{"formula": "inverse Heusler Fe2CoSi", "sg": "No. 216", "xc": "BLYP", "spin moment at the Fe site [Bohr magnetons]": 2.64, "spin moment at the Co site [Bohr magnetons]": 1.05}
{"formula": "gupeiite (Fe3Si)", "experimental value": "ordered moment = 1.35 μB (DO3 ordered, for Fe, polarized neutron diffraction)", "xc": "revPBE", "spin moment at the Fe site [Bohr magnetons]": 2.56}
{"formula": "cubic Fe2MnSi (iron manganese silicide)", "sg": "No. 225", "experimental value": "ordered moment = 2.3 μB (L2_1 full Heusler, for Mn, neutron diffraction)", "xc": "rev-vdW-DF2", "spin moment at the Fe site [Bohr magnetons]": 0.52, "spin moment at the Mn site [Bohr magnetons]": 2.45}
{"formula": "cubic intermetallic Fe2MnGa", "sg": "No. 225", "xc": "r²SCAN+D3", "spin moment at the Fe site [Bohr magnetons]": 2.57, "spin moment at the Mn site [Bohr magnetons]": 3.44}
{"formula": "inverse spinel Fe2TiO4", "sg": "No. 74", "experimental value": "Fe2TiO4 (phase not stated): ordered moment = 4.2 μB (for Fe, 4.2 K)", "xc": "vdW-DF3-opt2", "spin moment at the Fe site [Bohr magnetons]": 3.12}
{"formula": "orthorhombic FeOCl", "sg": "No. 59", "xc": "vdW-DF-cx", "spin moment at the Fe site [Bohr magnetons]": 3.36}
{"formula": "orthorhombic NaFeO2 (sodium iron oxide)", "sg": "No. 33", "experimental value": "ordered moment = 4.2 μB (β, for Fe, 290 K)", "xc": "RPBE", "spin moment at the Fe site [Bohr magnetons]": 3.31}
{"formula": "orthorhombic Fe4O5 (iron oxide)", "sg": "No. 63", "xc": "HSEsol", "spin moment at the Fe site [Bohr magnetons]": 3.80, "spin moment at the O site [Bohr magnetons]": 0.20}